Computed values

When trigonal MoS2Se2V (#156) is calculated with r2SCAN+D3(BJ), the lowest optical-branch frequency at the BZ center (negative for an imaginary mode) is 28.59 cm⁻¹.
We ran r2SCAN+SOC on Cd4BeS4Se (R3m) (remark: doubtful: it includes the strain energy of another functional's geometry) and found that its formation energy per atom is -0.79 eV/atom.
We ran PET-MAD-S 1.6+D3(BJ) (machine-learned potential) on orthorhombic CCsN (#59) and found that its lowest optical-branch frequency at the BZ center (negative for an imaginary mode) is 32.51 cm⁻¹.
When zinc-blende GaSb (F-43m) is calculated with PBEsol, the average lattice thermal conductivity at 300 K is 31.74 W/m·K and the Tr(κ_L)/3 at 300 K with zero isotopic mass variance is 32.59 W/m·K. Experiment gives it a thermal conductivity of 40 W/(m K) (300 K).
When In4Al3P6Sb (Cm) is calculated with PBEsol (remark: doubtful), the ε_s is 13.1.
When monoclinic Ag3F7Si (#8) (+3% (100) biaxial strain) is calculated with PBEsol, the longest F–neighbour distance in the first coordination sphere is 2.223 Å and the strain perpendicular to the (100) plane is -2.925 %.
We ran PBEsol on Er2PdAg (P4/mmm) and found that its formation energy per atom is -0.63 eV/atom.
When trigonal ordered Na0.5Rb0.5TaS2 (#164) is calculated with PBEsol, the V/N is 18.8 Å³ per atom.
When orthorhombic ordered Hf0.5Ti0.5S2 (#31) is calculated with LDA, the V/N is 20.2 Å³ per atom.
We ran LDA on Cd3Al2Se6 (R3) and found that its calculated VBM–CBM gap is 1.23 eV.
When tetragonal ordered Sn0.25Ge0.5Si0.25Te2 (#81) is calculated with MACE-MPA-0 (machine-learned potential), the bulk modulus B_0 is 14 GPa.
We ran r2SCAN on monoclinic AlAsIn2P3Sb (#6) and found that its formation energy per atom is -0.21 eV/atom.